Calculated properties

layered LCO by DFT-PBEsol => volume 7.9 Å³ per atom [experiment: volume = 8.06 Å³/atom (diffraction)]